Computed values

YHBrI [P-3m1], sheet, 1 layer
functional: HISS+SOC
remark: doubtful
E_vac − E_CBM: 2.3 eV

brookite TiO2, (010)-oriented surface, 13.8 Å film
functional: r2SCAN
E_vac − E_CBM: 5.4 eV
experimental value: TiO2 (phase not stated): electron affinity = 4.1 eV

AlScO3, thin film exposing the (010) face, about 8 Å thick (on the ordered crystal's own axes)
functional: HSE06
E_vac − E_CBM: 1.5 eV

Ge5S2SeTe2 [Cm], (010) surface, 4.0 Å film
functional: PBEsol
E_vac − E_CBM: 4.2 eV

Ga3N2P [P3m1, No. 156], (11-20)-oriented surface, 5.1 Å film
functional: HSE06
E_vac − E_CBM: 4.0 eV

SnPb3Se4 [C2/m, No. 12], (010)-oriented surface, 4.3 Å film
functional: PBEsol
E_vac − E_CBM: 3.4 eV

ordered Cd0.5Zn0.5S [Pna2_1, No. 33], (110)-oriented surface, 10.3 Å film
functional: WC
E_vac − E_CBM: 4.3 eV

beta-OsP4, (001)-oriented surface, 18.7 Å film
functional: SCAN
E_vac − E_CBM: 4.7 eV

Fr2SnI4, (100) film, about 12 Å thick (on the ordered crystal's own axes), with Br for the outermost I
functional: HISS
E_vac − E_CBM: 2.9 eV

AgTl3Te2 [P21/c], (100) surface, 9.9 Å film
functional: r2SCAN
E_vac − E_CBM: 3.6 eV

SnSe [I4/mmm, No. 139], (110)-oriented surface, 9.1 Å film
functional: mBEEF
E_vac − E_CBM: 4.2 eV
experimental value: SnSe (orthorhombic (GeS-type, Pnma)): electron affinity = 4.03 eV ((100) face, photoemission plus optical absorption)

ordered In0.6Al0.4As0.2Sb0.8 [C2, No. 5], (100)-oriented surface, 9.9 Å film
functional: LDA
E_vac − E_CBM: 4.1 eV